PW91 run on γ′-trinickel aluminide [Pm-3m, #221] finished: total magnetic moment per atom = 0.19 μ_B/atom; vs lab value: saturation moment per atom 0.0575 μB (L12)
PBE run on tetragonal Ge2 Hf2 I1 P1 [P4mm, #99] finished: bulk modulus = 57 GPa
PBE run on orthorhombic C1 Ge1 Hf1 Sn1 [Pmm2, #25] finished: V/N = 21.1 Å³/atom
LDA run on antiperovskite Sc3InN [Pm-3m] finished: V/N = 16.7 Å³/atom; vs lab value: volume 17.60 Å³/atom (diffraction)
LDA run on rhombohedral ordered PbS0.5Se0.5 [R-3m, #166], at a pressure of 1 GPa (remark: without LO-TO splitting) finished: highest-frequency Γ mode without LO–TO splitting = 197 cm⁻¹
LDA run on hexagonal ordered Ta0.5Nb0.5C [P-6m2, #187], -1.6% equibiaxial strain in (0001) (remark: without LO-TO splitting) finished: highest-frequency Γ mode without LO–TO splitting = 722 cm⁻¹
PBE run on trigonal Li2F (lithium fluoride) [P-3m1, #164] finished: bulk modulus = 32 GPa
r2SCAN+rVV10 run on W4S3Se5 [P3m1], +0.75% uniaxial strain along [0001] finished: V/N = 19.9 Å³/atom
PBEsol run on tetragonal As2 Ge1 Te4 [I-4m2, #119], at a pressure of 2 GPa finished: V/N = 26.3 Å³/atom
r2SCAN run on tetragonal indium monosulfide [I4/mcm, #140], under uniaxial strain of +2.25% in the [110] direction finished: lattice parameter a = 7.928 Å, unit cell dimension c = 6.596 Å, crystallographic density Dx = 4.709 g/cm3, average nearest-neighbor distance ⟨dNN⟩ = 2.695 Å, minimum distance from S to its nearest neighbors = 2.492 Å, longest S bond length in the first coordination shell = 2.497 Å; vs lab value: unstrained InS (Pnnm): density 5.18 g/cm³
PBE+D3(BJ) run on trigonal Li1 O2 Sb1 [P3m1, #156], at a pressure of 2 GPa finished: direction-averaged hole mass mh (harmonic mean) = 0.315 m_0
rSCAN run on chalcopyrite copper aluminum disulfide finished: calculated direct band gap = 2.089 eV; vs lab value: band gap 3.45 eV
r2SCAN run on orthorhombic ordered Si0.5Sn0.5 [Pmma, #51], under uniaxial strain of -3% in the [010] direction (remark: doubtful: the k-mesh, or the interpolation on it, may be too coarse) finished: min. optical phonon freq. at Γ (imag. as negative) = -46.43 cm⁻¹
PBEsol run on tetragonal PtNiGa2 intermetallic [P4/mmm, #123], +2.4% equibiaxial strain in (001) finished: DOS near EF (about ±0.2 eV) = 0.502 states/eV per atom, elastic strain energy = 1.911 meV per atom, average in-plane normal stress (+ tensile, − compressive) = 1.515 GPa
SevenNet-l3i5 (machine-learned potential) run on cubic CoAgAl intermetallic [F-43m, #216] (remark: not the ground state) finished: min. optical phonon freq. at Γ (imag. as negative) = 154.3 cm⁻¹
LAK run on V5C2N3 [R-3m], at 8 GPa finished: DOS near EF (about ±0.2 eV) = 0.581 states/eV per atom
PBE+U run on monoclinic NaMnW2O8 (sodium manganese tungsten oxide) [P2/c, #13] finished: total magnetic moment per atom = 0.00 μ_B/atom
PBE run on cubic tin [Pm-3m, #221] finished: DOS near EF (about ±0.2 eV) = 0.596 states/eV per atom, average band velocity magnitude at EF = 13.02 10⁵ m/s, arithmetic mean of the Voigt and Reuss shear moduli = 13.04 GPa, VRH Young's modulus = 35.79 GPa, stiffness matrix element C11 = 104.9 GPa, stiffness matrix element C12 = 17.40 GPa; vs lab value: Sn (I41/amd): Young's modulus 53.94 GPa (polycrystal, 298 K); Sn (β-Sn (white), I41/amd): shear modulus 19.9 GPa
CHGNet 0.3.0 (machine-learned potential) run on orthorhombic Ge2 Hf1 Si2 Ti1 [F222, #22], +0.8% equibiaxial strain in (010) finished: elastic strain energy = 0.838 meV per atom, average in-plane normal stress (+ tensile, − compressive) = 0.949 GPa
SevenNet-l3i5 (machine-learned potential) run on InGa2Al2As5 [Imm2] finished: min. optical phonon freq. at Γ (imag. as negative) = 57.08 cm⁻¹
r2SCAN run on cubic IrSn2 intermetallic [Fm-3m, #225] finished: DOS near EF (about ±0.2 eV) = 0.408 states/eV per atom, average band velocity magnitude at EF = 8.069 10⁵ m/s, arithmetic mean of the Voigt and Reuss shear moduli = 36.76 GPa, VRH Young's modulus = 100.7 GPa, stiffness matrix element C11 = 183.8 GPa, stiffness matrix element C12 = 101.8 GPa
HSE06 run on trigonal Cu2InScO4 (copper indium scandium oxide) [P-3m1, #164] finished: calculated direct band gap = 2.880 eV
PBE run on L12 La3In finished: DOS near EF (about ±0.2 eV) = 1.470 states/eV per atom, average band velocity magnitude at EF = 2.831 10⁵ m/s
LDA run on monoclinic molybdenum sulfide selenide [C2/m, #12], +2% equibiaxial strain in (100) finished: V/N = 18.9 Å³/atom
PBE run on tetragonal C2 Pb1 Si1 [P-4m2, #115] finished: E_form = 0.74 eV atom⁻¹
PBE+D3(BJ) run on simple cubic antimony, at a pressure of 4 GPa (remark: doubtful) finished: DOS near EF (about ±0.2 eV) = 0.446 states/eV per atom
rVV10 run on hexagonal germanium selenide [P63/mmc, #194] finished: polycrystalline shear wave velocity = 2.395 km/s, Debye temperature from elastic constants = 274.4 K
PET-OMat-S+D3(BJ) (machine-learned potential) run on trigonal Al4 S2 Se1 Te1 [P3m1, #156] finished: stiffness matrix element C44 = 8.48 GPa, Poisson's ratio (Hill) = 0.258
r2SCAN run on hexagonal Ta2NbC3 (tantalum niobium carbide) [P-62c, #190], in the unit cell of Ta2NbN3 finished: DOS near EF (about ±0.4 eV) = 0.523 states/eV per atom
PET-MAD-S 1.6 (machine-learned potential) run on monoclinic As3 Ga2 In2 Sb1 [Pm, #6] finished: bulk modulus = 54 GPa
PBE run on orthorhombic In1 O6 P1 Pb2 [Pmm2, #25] finished: calculated direct band gap = 1.111 eV
PBE+D3(BJ) run on hexagonal Nb1 S2 Se2 W1 [P-6m2, #187] finished: V/N = 19.2 Å³/atom